DFT results

crystal	symmetry	case	observed	method	result
Ge20Si3	Pm-3n	-	-	DFT-HSE06	theoretical energy band gap 1.78 eV
calcite-type aluminum orthoborate	-	-	-	G₀W₀@r2SCAN	theoretical Eg^QP (G₀W₀) 9.46 eV
Ag2GaO4	I41/amd	-	-	DFT-r2SCAN	net magnetic moment μ 0.00 μB per atom
Zr2GeO6	P321	-	-	DFT-r2SCAN	theoretical density 5.65 g/cm3; E_hull (compound itself excluded from the hull) 56 meV per atom; cohesion energy 6.65 eV per atom
rock-salt scandium antimonide	Fm-3m	(100) surface plane	-	r2SCAN+rVV10	electron work function 4.33 eV
NiCo2MnNb2O9	P-3	-	-	r2SCAN+rVV10	B0 180 GPa
KInHfTeSe6	P312	-	-	r2SCAN+rVV10	net magnetic moment μ 0.00 μB per atom
Ta2VB4	Immm	(017) surface plane	-	DFT-r2SCAN	surface energy γ 3.19 J m-2
Tl2Sn2S5	C2/c	(110) surface	-	r2SCAN+rVV10	surface energy γ 0.34 J m-2
RuIr3Zn12	P-6m2	-	-	DFT-r2SCAN	net magnetic moment μ 0.00 μB per atom
Sr3SiO	P63cm	-	Sr3SiO (Pnma): volume = 25.54 Å³/atom (diffraction)	DFT-HSE06	mean atomic volume 26.0 A^3/atom
Ba2In2Se5	Pna21	-	-	r2SCAN+rVV10	theoretical energy band gap 1.85 eV
zinc tantalate (ZnTa2O6)	P-31m	-	ZnTa2O6 (Pbcn): volume = 11.32 Å³/atom (diffraction)	DFT-r2SCAN	mean atomic volume 11.6 A^3/atom
calcium magnesium nitride (CaMg2N2)	P-3m1	-	-	r2SCAN+rVV10	heat of formation -1.03 eV per atom
Os3B4	P63/mmc	(10-12) surface plane	-	DFT-r2SCAN	electron work function 5.12 eV
Cu2ReBr6	Pnn2	-	-	r2SCAN+rVV10	G-modulus 10 GPa; Young's modulus E 27 GPa
Mg2Ni3Pt	R-3m	-	-	DFT-r2SCAN	theoretical density 8.40 g/cm3; E_hull (compound itself excluded from the hull) 41 meV per atom; cohesion energy 4.19 eV per atom; DOS(EF) 0.83 per eV per atom
cubic indium(III) phosphide	F-43m	-	band gap = 1.35 eV (sphalerite, at Γ), density = 4.81 g/cm³ (zincblende, 298 K)	DFT-HSE06	theoretical direct band gap 1.36 eV; theoretical density 4.70 g/cm3
Zr8C2O	C2/m	-	-	DFT-r2SCAN	heat of formation -0.90 eV per atom
TeSe	P1	(100) surface plane	-	r2SCAN+rVV10	surface energy γ 0.25 J m-2
BOYS (Sr3Y(BO3)3)	R-3	-	-	DFT-HSE06	theoretical direct band gap 6.27 eV; theoretical density 4.15 g/cm3; E_hull (compound itself excluded from the hull) 9 meV per atom
Ti4Ta2Sn3C4	P-6m2	(0001) surface plane, slab: large	-	RPBE	H adsorption energy (RPBE) 0.29 eV; O adsorption energy (RPBE) 1.16 eV; RPBE adsorption energy difference E_ads(H) − E_ads(O) -0.87 eV
KWO3	Pn-3	-	-	DFT-r2SCAN	B0 111 GPa
Sr7PbO8	Fm-3m	-	-	DFT-r2SCAN	B0 95 GPa